formula & space group & system & functional & remark & result & experiment \\
\hline
monoclinic PbSn$_2$Se$_2$Te & P2$_1$ & - & hybrid DFT (HSE06) & - & computed widest gap near the Fermi level 1.078 eV; computed gap between filled and empty levels 1.078 eV & - \\
trigonal BaZrAs$_2$O$_8$ & P$\bar{3}$ & As-site Sb (SbAs), substitution level 1/6 & DFT-PBEsol & - & computed widest gap near the Fermi level 3.373 eV; computed gap between filled and empty levels 3.373 eV & - \\
triclinic U$_2$SiGeO$_7$N & P1 & two solute atoms far from each other & DFT (r2SCAN) & - & computed widest gap near the Fermi level 1.020 eV; computed gap between filled and empty levels 0.086 eV & - \\
orthorhombic InAl$_5$P$_6$ & C222 & P-site S (SP) (next to 3 Al and 1 In), substitution level 1/12 & hybrid DFT (HSE06) & - & computed widest gap near the Fermi level 2.094 eV; computed gap between filled and empty levels 0.000 eV & - \\
trigonal BaInVF$_6$ & P3m1 & neutral interstitial Cu atom (Cu$_\text{i}$), supercell of 27 atoms & B3LYP & doubtful & computed widest gap near the Fermi level 1.945 eV & - \\
monoclinic Hf$_3$GeO$_8$ & P2/m & neutral missing Hf atom (VHf) (site 1 of 2), supercell of 24 atoms & hybrid DFT (HSE06) & - & computed widest gap near the Fermi level 2.077 eV; computed gap between filled and empty levels 2.077 eV; net spin moment of the cell 4 μB; largest spin moment on one atom 0.853 μB & - \\
cubic MgZrF$_6$ & - & - & r²SCAN+rVV10 & - & computed widest gap near the Fermi level 7.613 eV; computed gap between filled and empty levels 7.613 eV & - \\
triclinic K$_2$N$_2$O$_5$ & P1 & O-site Se (SeO) (site 2 of 5), substitution level 1/20 & HISS & - & computed widest gap near the Fermi level 3.756 eV; computed gap between filled and empty levels 3.756 eV & - \\
orthorhombic ordered In$_{0.25}$Ga$_{0.75}$As & Pmm2 & - & DD-RSH-CAM & - & computed widest gap near the Fermi level 0.972 eV; computed gap between filled and empty levels 0.972 eV & In0.25Ga0.75As (alloy, F-43m): band gap = 1.18 eV (film, strained on GaAs, optical measurement) \\
tetragonal AgGaTe$_2$ & I$\bar{4}$2d & - & hybrid DFT (HSE06) & - & computed widest gap near the Fermi level 1.221 eV; computed gap between filled and empty levels 1.221 eV & band gap = 1.15 eV \\
zircon-type LuVO$_4$ & - & - & hybrid DFT (HSE06) & - & computed widest gap near the Fermi level 4.478 eV; computed gap between filled and empty levels 4.478 eV & band gap = 3.79 eV (normal-incidence reflectance maximum) \\
monoclinic K$_2$NaInI$_4$ & P2/m & - & DFT (r2SCAN) & - & computed widest gap near the Fermi level 3.127 eV; computed gap between filled and empty levels 3.127 eV & - \\
B1 ZnO & - & - & DD-PBE0 & - & computed widest gap near the Fermi level 2.675 eV; computed gap between filled and empty levels 2.675 eV & ZnO (P63mc): band gap = 3.37 eV (300 K) \\
NaLaC2O6 & Pmc2_1 & - & DD-r²SCANH & - & computed widest gap near the Fermi level 8.731 eV; computed gap between filled and empty levels 8.731 eV & - \\
LuGe2TaO8 & I-4 & N substituting for O (site 2 of 2), 1 in 16 & DFT (r2SCAN) & doubtful & computed widest gap near the Fermi level 1.751 eV & - \\
monoclinic CsRbTe$_3$ & Cc & neutral missing Te atom (VTe) (site 3 of 3), supercell of 30 atoms & HISS & - & computed widest gap near the Fermi level 1.224 eV; computed gap between filled and empty levels 1.224 eV & - \\